{"formula": "ZnV2O6", "sg": "C2", "case": "-2% uniaxial strain along [100]", "xc": "PET-OMat-S (machine-learned potential)", "V/N [Å^3/atom]": 14.2, "measured": "unstrained ZnV2O6 (C2): volume 11.07 Å³/atom (diffraction)"}
{"formula": "LaPdInGa2", "sg": "Imm2", "xc": "PET-OMat-S (machine-learned potential)", "softest optical mode frequency at q = 0 (negative if unstable) [cm-1]": 59.80}
{"formula": "MgLa2TiO6", "sg": "R-3", "xc": "HSE06", "V/N [Å^3/atom]": 12.1, "measured": "MgLa2TiO6 (P21/c): volume 12.10 Å³/atom (diffraction)"}
{"formula": "Pb2Hg2SSe3", "sg": "Cm", "xc": "MACE-MPA-0 (machine-learned potential)", "remark": "doubtful: it relaxed to a cell whose proportions differ from the given one's by over 8%; without LO-TO splitting", "highest Γ-point phonon frequency [cm-1]": 219}